First-principles data

Within DFT (PBE), KNaTe (Pnma) is found to have a formation energy per atom of -1.0 eV atom⁻¹. ordered Mg0.25Cd0.25Zn0.5O (I4/mmm) was studied in DFT (PBEsol), where its formation energy per atom equals -1.6 eV atom⁻¹. Within revPBE+D3(BJ), Cs2PbGeI6 (P4/m) is found to have a formation energy per atom of -1.4 eV atom⁻¹. Within PET-MAD-S 1.6 (machine-learned potential), LaYRu6Si4 (P6/mmm) is found to have a formation energy per atom of -0.7 eV atom⁻¹. Within DFT (PBE), Sc3InGa2N6 (C2/m) is found to have a formation energy per atom of -0.8 eV atom⁻¹. Within PET-OMAD-S+D3(BJ) (machine-learned potential), As2Se3 (R-3m) is found to have a formation energy per atom of -0.1 eV atom⁻¹. In experiments on As2Se3 (rhomb), the formation enthalpy is -102.5 kJ/mol (298 K). ordered MoSSe0.75Te0.25 (Pm) was studied in r2SCAN meta-GGA (remark: doubtful: it includes the strain energy of another functional's geometry), where its formation energy per atom equals -0.8 eV atom⁻¹. Within DFT (PBE), an ultrathin sheet of ordered Sb2Se2.5S0.5 is found to have a formation energy per atom of -0.3 eV atom⁻¹. ordered LaAl0.5Ga0.5O3 (R-3) was studied in DFT (PBE), where its formation energy per atom equals -3.0 eV atom⁻¹. Within PBE+D3(BJ), NbW2MoS8 (Cm) is found to have a formation energy per atom of -1.0 eV atom⁻¹. Within PET-OMat-S (machine-learned potential), Al7P3Sb2As2 (P1) is found to have a formation energy per atom of -0.4 eV atom⁻¹. Within RPBE, rock-salt ScSb (Fm-3m) (remark: doubtful: it includes the strain energy of another functional's geometry) is found to have a formation energy per atom of -0.9 eV atom⁻¹. Experiment gives it a formation enthalpy of -224 kJ/mol, or -1.161 eV/atom (298 K, direct synthesis calorimetry).